{"compound": "sodium aurate", "space_group": "Cmcm, #63", "system": "uniaxial ε_[010] = +3%, ε⊥ = 0", "method": "DFT (PBEsol)", "effective mass of electrons [mₑ]": 0.72}
{"compound": "WMo3S2Se6", "space_group": "P3m1, #156", "method": "r2SCAN+rVV10", "formation energy per atom [eV atom⁻¹]": -0.8}
{"compound": "stannite-type copper zinc germanium selenide", "system": "+2% (100) biaxial strain, out-of-plane dimension fixed", "method": "OFR2", "elastic strain energy [meV per atom]": 6.699, "average in-plane normal stress (+ tensile, − compressive) [GPa]": 2.762}
{"compound": "FeCo2Ga", "space_group": "Fm-3m, #225", "method": "mBEEF", "computed band gap [eV]": 0.0, "lab value": "band gap = 0 eV (metallic, no gap)"}